Calculated properties

Within DFT (PBEsol), the (110) surface of chalcopyrite AgGaS2 (I-42d) (4.1 Å film) is found to have a VBM depth below vacuum of 6.4 eV.
The (100) surface of Au3In (I4/mmm) (6.2 Å film) was studied in DFT (PBE), where its computed E_gap equals 0.0 eV.
The (010) surface of Zn2MgS3 (Cm) (5.7 Å film) was studied in optB88-vdW, where its computed E_gap equals 2.7 eV.
Within BLYP, Pb2Sn2SeS3 (P4/mmm) is found to have a Voigt–Reuss–Hill shear modulus of 27.12 GPa, a Young's modulus E in the Hill approximation of 67.75 GPa, a highest Gamma-point phonon wavenumber of the calculated cell of 113.3 cm^-1, a ν_VRH of 0.249, a longitudinal wave speed cL in a polycrystal of 3.693 km/s and a S-wave velocity of the polycrystalline material of 2.135 km/s.
The (11-20) surface of wurtzite SiGe (P63mc) (7.8 Å film, hydrogen-capped) was studied in r2SCAN meta-GGA, where its z_max − z_min of the non-H nuclei in the slab equals 5.804 angstrom and its smallest separation between two non-hydrogen atoms equals 2.382 angstrom.
SnSi3CGe3 (Amm2) was studied in r2SCAN meta-GGA, where its formation energy equals 0.2 eV atom⁻¹.
Within HSE06 hybrid DFT, VTi2HfO8 (Pm) (remark: doubtful) is found to have a computed largest spacing between adjacent energy levels near the Fermi level of 2.894 eV.
In3P2Sb (C2221) was studied in PBE+D3(BJ), where its formation energy equals -0.1 eV atom⁻¹.
Within DFT (PBEsol), B9GeAl2Sb12 (Cm) (far pair) is found to have a shortest Ge···Ge pair distance d_min of 6.479 angstrom.
The (001) surface of MgCaSi (Pnma) (8.2 Å film) was studied in DFT-LDA, where its computed lowest direct band-gap energy E_dir equals 0.182 eV. As measured, bulk MgCaSi (Pnma) has a band gap of 0.26 eV (photoemission).
The (10-10) surface of CoSe (P63/mmc) (6.2 Å film) was studied in DFT (PBEsol), where its work function Φ equals 5.0 eV.
A 2D sheet of VHfTe4 (P2/m) (1 layer) was studied in PBE+D3(BJ), where its work function Φ equals 4.8 eV.